Calculated properties

Task: estimate the HSE06 result for Bi2SeS2 (R-3m).
Answer: computed min. direct gap 1.22 eV

Task: estimate the HSE06 result for strontium gallate (P21/c).
Answer: computed min. direct gap 4.93 eV

Task: estimate the HSE06 result for zinc metagermanate ilmenite.
Answer: computed min. direct gap 4.61 eV and computed band gap with SOC 4.42 eV

Q: What does HSE06 give for CuP10 (P-1)?
A: The computed min. direct gap is 1.72 eV.

Q: What does HSE06 give for CuAu-type In0.5Ga0.5P?
A: The computed min. direct gap is 1.75 eV, the calculated density is 4.46 g cm⁻³ and the ΔE vs. competing phases is 28 meV per atom.
Measurements on In0.5Ga0.5P (alloy, F-43m) find a band gap of 1.9 eV (295 K).

Q: What does HSE06 give for ordered AgGaTe0.5Se1.5 (C2)?
A: The computed min. direct gap is 1.37 eV and the computed band gap with SOC is 1.27 eV.

Task: estimate the HSE06 result for HgZn2Te3 (Cc).
Answer: computed min. direct gap 1.33 eV, calculated density 6.39 g cm⁻³ and ΔE vs. competing phases 5 meV per atom

Q: What does HSE06 give for KCd(CO3)F (P-6c2)?
A: The computed min. direct gap is 4.94 eV and the computed band gap with SOC is 4.94 eV.
Experiment gives KCd(CO3)F (P-6m2) an optical gap of 5.11 eV (powder, diffuse reflectance).

Q: What does HSE06 give for ordered In0.75Ga0.25N (Cm)?
A: The computed min. direct gap is 1.06 eV, the computed band gap with SOC is 1.06 eV, the calculated density is 6.79 g cm⁻³ and the ΔE vs. competing phases is 102 meV per atom.

Q: What does HSEsol give for CsPbBr2Cl (Cmcm)?
A: The computed min. direct gap is 3.82 eV, the calculated density is 4.91 g cm⁻³ and the ΔE vs. competing phases is 5 meV per atom.
As measured, CsPbBr2Cl (alloy, Pnma) has a band gap of 2.59 eV.

Task: estimate the HSE06 result for BGGSe (P1).
Answer: computed min. direct gap 2.85 eV and computed band gap with SOC 2.76 eV
As measured, BaGa2GeSe6 (R3) has a band gap of 2.81 eV.

Q: What does HSE06 give for Tl2Cu2GeSe4 (Ibam)?
A: The computed min. direct gap is 1.13 eV and the computed band gap with SOC is 0.46 eV.

Q: What does HSE06 give for Mg2Ga2Se3S2 (P-3m1)?
A: The computed min. direct gap is 1.55 eV and the computed band gap with SOC is 1.41 eV.

Q: What does r²SCAN give for BiScSe3 (Pnma)?
A: The computed min. direct gap is 1.49 eV.

Task: estimate the HSE06 result for KNa2BN2 (I4/mmm).
Answer: computed min. direct gap 3.49 eV

Task: estimate the HSE06 result for YBiTe3 (R3m).
Answer: computed min. direct gap 1.41 eV and computed band gap with SOC 0.13 eV